Simulation summary

1. LiInO2 in I41/amd, -2% uniaxial strain along [001]: PBEsol average strain perpendicular to the loading direction 0.443 %
2. monoclinic MnZnS2 in Cm, monoclinic, +1.5% biaxial strain in the (010) plane: RPBE maximum site-projected spin moment 3.986 μB
3. rhombohedral AlRhCo2 in R-3m, rhombohedral: PBEsol DOS near EF (about ±0.2 eV) 1.307 states/eV per atom, mean magnitude of the group velocity on the Fermi surface 2.266 10⁵ m/s, maximum site-projected spin moment 1.023 μB
4. ilmenite-type LiTaO3 in R-3: PBEsol calculated lowest direct bandgap 4.415 eV; vs expt.: LiTaO3 (R3c): smallest direct gap 4.9 eV (298 K)
5. orthorhombic SrFe5P3 in Cmcm, orthorhombic: PBE calculated lowest unoccupied minus highest occupied band energy on the Brillouin-zone sampling grid (can exceed the band gap, 0 if smaller than 0.1 eV) 0.00 eV
6. VSi3C4 in P3m1: r2SCAN mean atomic volume 10.7 Å3/atom
7. monoclinic lithium niobate in C2/m, monoclinic, +0.5% biaxial strain in the (001) plane: PET-OMat-S (machine-learned potential) mean atomic volume 13.2 Å3/atom; vs expt.: unstrained LiNbO3 (R3c): volume 10.62 Å³/atom (293 K, diffraction)
8. hexagonal AlB5N6 in P-62m, hexagonal: LDA calculated band gap 3.69 eV
9. Mo in Fm-3m: PW91 mean atomic volume 16.1 Å3/atom; vs expt.: Mo (Im-3m): volume 15.59 Å³/atom (diffraction)
10. trigonal W3Mo5N8 in P3m1, trigonal, +1.6% uniaxial strain along [0001]: PET-OMat-S (machine-learned potential) mean atomic volume 10.3 Å3/atom
11. rhombohedral HgZnSTe in R3m, rhombohedral, at 6 GPa: r2SCAN (remark: without LO-TO splitting) maximum zone-center phonon frequency (no LO-TO splitting) 334 1/cm
12. SrHfO3 in Amm2, at 10 GPa: PBE (remark: doubtful: it includes the strain energy of another functional's geometry) enthalpy relative to the R3m phase -0.040 meV/atom
13. hexagonal K2SeO in P63mc, hexagonal, -0.8% uniaxial strain along [0001]: LDA unit cell dimension a 4.647 Å, cell length c 9.689 Å, crystal density 3.174 g/cm³, average distance from each atom to its closest neighbor 2.351 Å, shortest K nearest-neighbour distance 2.728 Å, maximum first-shell K–neighbour separation r_max 3.473 Å
14. hexagonal molybdenum mononitride in P-6m2, hexagonal, on the lattice of TaN: BLYP DOS near EF (about ±0.2 eV) 0.611 states/eV per atom, mean magnitude of the group velocity on the Fermi surface 5.639 10⁵ m/s
15. C in Fd-3m, -1% biaxial strain in the (111) plane: PBEsol (remark: without LO-TO splitting) maximum zone-center phonon frequency (no LO-TO splitting) 1341 1/cm; vs expt.: unstrained C (diamond, Fd-3m): highest zone-centre phonon 1332 cm⁻¹ (single crystal, T2g, Raman)
16. H12CuSnN2O6 in P-1, +3% biaxial strain in the (100) plane, other dimensions held: r²SCAN+D3(BJ) (remark: doubtful) conduction-band effective mass 3.67 m_e
17. trigonal Zn3SSeTe in P3m1, trigonal, -1.5% biaxial strain in the (0001) plane: PBE out-of-plane strain ε⊥ for the (0001) orientation 0.894 %
18. monoclinic CoNi3Si4 in Pm, monoclinic: PET-OMat-S (machine-learned potential) enthalpy of formation -0.50 eV/atom
19. fergusonite yttrium tantalate in C2/c, monoclinic: PBE bulk modulus K 146 GPa
20. orthorhombic La2Co3Cu3 in Pmmm, orthorhombic, -2.4% biaxial strain in the (001) plane: LDA strain energy 8.804 meV/atom
21. Hf2N2S in P63/mmc: PBE single-crystal elastic constant C33 264.2 GPa, single-crystal elastic constant C44 74.02 GPa, polycrystalline Poisson's ratio ν (Hill average) 0.315, speed of sound (longitudinal, polycrystalline) 5.268 km s⁻¹, transverse sound velocity vt of the polycrystalline aggregate 2.739 km s⁻¹, Debye temperature from elastic wave velocities 374.9 K
22. antiperovskite Fe3GaC, spins ferromagnetic: PBEsol calculated band gap 0.00 eV
23. TiSi2C3 in P3m1, +3% uniaxial strain along [0001], other dimensions held: PBE hole effective mass (harmonic mean over directions) 0.730 m_e, strain energy 12.13 meV/atom, tension-positive uniaxial stress 11.28 GPa
24. rhombohedral InAlO3 in R3c, rhombohedral: PBE (remark: doubtful: it includes the strain energy of another functional's geometry) enthalpy of formation -2.24 eV/atom
25. MgCd3Zn2Te6 in P3m1, -2% biaxial strain in the (0001) plane: PBE0@PBE calculated band gap 2.39 eV
26. CuGa5Se8 in F-43m: r2SCAN DOS near EF (about ±0.4 eV) 0.229 states/eV per atom
27. MnN in P63mc, +2% biaxial strain in the (0001) plane: r2SCAN DOS near EF (about ±0.2 eV) 0.589 states/eV per atom, mean magnitude of the group velocity on the Fermi surface 4.088 10⁵ m/s, spin polarisation in the vicinity of the Fermi level 2.24 %, maximum site-projected spin moment 2.281 μB; vs expt.: unstrained MnN (theta-MnN, tetragonally distorted NaCl type, I4/mmm): ordered moment 3.3 μB (for Mn, 300 K, neutron powder diffraction)
28. w-boron nitride, +1.6% biaxial strain in the (11-20) plane: GFN1-xTB (tight binding) hole effective mass (harmonic mean over directions) 0.990 m_e, strain energy 9.260 meV/atom, average in-plane normal stress (+ tensile, − compressive) 15.29 GPa
29. orthorhombic Hf2NbTa2C5 in Imm2, orthorhombic: r2SCAN crystal density 12.45 g/cm³, average distance from each atom to its closest neighbor 2.246 Å, unit cell dimension a 3.205 Å, b-axis length 4.532 Å, cell length c 16.02 Å, mean Hf-site bond distance (CN = 6) 2.285 Å
30. G-phase Sc6Ni16Ge7: PBE enthalpy of formation -0.60 eV/atom
31. cubic Cs2CuInCl6 in Fm-3m, cubic: PET-MAD-S 1.6 (machine-learned potential) enthalpy of formation -1.64 eV/atom
32. trigonal Pb4CdSnTe6 in P-3m1, trigonal: PBEsol (remark: doubtful: it includes the strain energy of another functional's geometry) enthalpy of formation -0.32 eV/atom